Computed values

Hf1 S6 Sn2 (P-3m1), -1% equibiaxial strain in (0001) | r2SCAN+D3(BJ) | ε_⊥ (normal to the (0001) plane): 0.583 %
cobalt monoselenide (P6_3/mmc), under 1.5 GPa | DFT-PBE | volume: 15 Å³/atom [expt.: CoSe (P63/mmc) at ambient pressure: volume = 15.12 Å³/atom (diffraction)]
C2 Si1 Ta1 Ti2 (P-6m2) | DFT-PBE | E_form: -0.8 eV/atom
ordered Mg0.5Zn0.5O (Pmc2_1), [001]–[100] shear strain: +3% | HSE06@PBE | theoretical VBM–CBM gap: 3.8 eV [expt.: Mg0.5Zn0.5O (alloy): band gap = 4.5 eV (film)]
Mo1 Ta1 (Cmmm) | DFT-PBE | N(E) within ~0.2 eV of E_F: 0.726 states/eV per atom | average v_F: 6.483 10⁵ m/s
Ga2CS (P3m1) | GW (G0W0@PBE) | theoretical direct gap E_g,dir: 1.978 eV
Al1 As1 Ga1 P1 (Pmm2), +2.4% equibiaxial strain in (010) | GFN1-xTB (tight binding) | volume: 23 Å³/atom
GdV2Ge2 (I4/mmm) | DFT-PBE | ρ: 7.564 g/cm³ | mean nearest-neighbor separation: 2.639 Å | lattice parameter a: 3.906 Å | unit-cell edge length c: 11.64 Å | average distance from the V site to its 4 nearest neighbors: 2.536 Å
Hf1 O5 W1 (Pmn2_1) | DFT-r2SCAN (remark: doubtful) | m_h* (harmonic average over directions): 1.524 m₀
Ca1 I1 Mg1 P1 (R3m) | PBE+D3(BJ) | m_h* (harmonic average over directions): 0.585 m₀
Ni1 Pt1 Si1 (F-43m), under 5 GPa | AM05 | theoretical VBM–CBM gap: 0.0 eV [expt.: Ni1 Pt1 Si1 (P-62m) at ambient pressure: band gap = 0 eV (metallic, no gap)]
ordered Sc0.75Al0.25N (Pm-3m) | DFT (LDA) | ρ: 4.364 g/cm³ | mean nearest-neighbor separation: 2.180 Å | lattice parameter a: 4.360 Å | average distance from the Al site to its 6 nearest neighbors: 2.180 Å
wurtzite mercuric telluride (P6_3mc), lattice fixed to that of CdTe | B3LYP (remark: doubtful: the k-mesh, or the interpolation on it, may be too coarse) | theoretical VBM–CBM gap: 0.5 eV [expt.: unstrained HgTe (F-43m): band gap = 0.0 eV (300 K)]
ordered ZnS0.6Te0.4 (R3m) | DFT (LDA) | shear modulus (VRH average): 31.16 GPa | VRH-averaged elastic modulus E: 81.31 GPa | stiffness matrix element C11: 117.4 GPa | stiffness matrix element C12: 46.32 GPa | stiffness matrix element C13: 41.48 GPa | stiffness matrix element C33: 130.9 GPa
Al1 Cu1 Ti2 (P4/mmm), -0.5% equibiaxial strain in (001) | DFT-PBEsol | N(E) within ~0.2 eV of E_F: 0.981 states/eV per atom
NaCl-type ytterbium(II) sulfide | SevenNet-0 (machine-learned potential) | volume: 23 Å³/atom [expt.: volume = 22.87 Å³/atom (diffraction)]
Hf1 O4 Pb1 Pt1 (I4mm) | rVV10 | ρ: 10.38 g/cm³ | mean nearest-neighbor separation: 2.042 Å | lattice parameter a: 3.774 Å | unit-cell edge length c: 14.48 Å | average distance from the Pt site to its 4 nearest neighbors: 1.997 Å
Fe2 Pd1 Pt1 (P4mm) | DFT-PBE | net magnetic moment μ: 1.6 μ_B/atom
Au1 Cu2 (P-3m1) | revPBE (remark: without LO-TO splitting) | highest Γ-point phonon frequency: 225 1/cm
boron bromide (P6_3/m) | DFT-r2SCAN | ρ: 3.541 g/cm³ | mean nearest-neighbor separation: 2.366 Å | lattice parameter a: 9.292 Å | unit-cell edge length c: 3.142 Å | average distance from the B site to its 9 nearest neighbors: 2.751 Å [expt.: density = 3.41 g/cm³ (hexagonal, calculated from crystal structure), a = 6.406, c = 6.864 Å (BCl3 type, 90 K)]
Ga1 Sb1 Se2 Te1 (R3m) | DFT-PBEsol | theoretical VBM–CBM gap: 0.0 eV
Al1 Hf2 O8 Ta1 (I-4) | DFT-r2SCAN | ρ: 9.198 g/cm³ | mean nearest-neighbor separation: 1.893 Å | lattice parameter a: 4.918 Å | unit-cell edge length c: 10.34 Å | average distance from the Al site to its 8 nearest neighbors: 2.234 Å
Ag1 Pt1 Ta3 W3 (Pmmm), -0.75% equibiaxial strain in (001) | vdW-DF | N(E) within ~0.2 eV of E_F: 0.830 states/eV per atom
TiHfCN (P4/mmm), -1.6% uniaxial strain along [001] | DFT-PBEsol (remark: without LO-TO splitting) | highest Γ-point phonon frequency: 643 1/cm
BaRuO3 (Imma), on the lattice of SrRuO3 | HSEsol | highest spin moment of any atom: 1.221 Bohr magnetons
Cs2AlGaS4 (C2), -2.4% biaxial strain in the (001) plane | rev-vdW-DF2 | m_h* (harmonic average over directions): 1.935 m₀ | E_strain: 4.035 meV/atom | average in-plane normal stress (+ tensile, − compressive): -0.930 GPa
AgCl (P63mc) | DFT (LDA) | m_e*: 0.24 m₀ [expt.: AgCl (Fm-3m): electron mass = 0.431 m_e (polaron mass, low temperature, cyclotron resonance)]
BST 50/50 (Fm-3m), +3% [111] uniaxial strain | DFT-PBEsol (remark: without LO-TO splitting) | highest Γ-point phonon frequency: 767 1/cm
Ba2 O6 Sn1 Zr1 (P4/mmm), -1.2% equibiaxial strain in (001) | DFT-r2SCAN | theoretical VBM–CBM gap: 2.8 eV [expt.: unstrained BaZr0.5Sn0.5O3 (alloy, Pm-3m): band gap = 4.2 eV (UV-vis diffuse reflectance at room temperature)]
Mo3WS8 (Imm2) | GFN1-xTB (tight binding) (remark: doubtful: it relaxed to a cell whose proportions differ from the given one's by over 8%) | volume: 18 Å³/atom
R8 elemental silicon (R-3), +0.5% [0001] uniaxial strain | SCC-DFTB (tight binding) | lowest zone-center optical phonon frequency (negative if imaginary): 133.1 1/cm
Fe1 La4 O8 Zn1 (P1) | DFT-r2SCAN | net magnetic moment μ: 0.3 μ_B/atom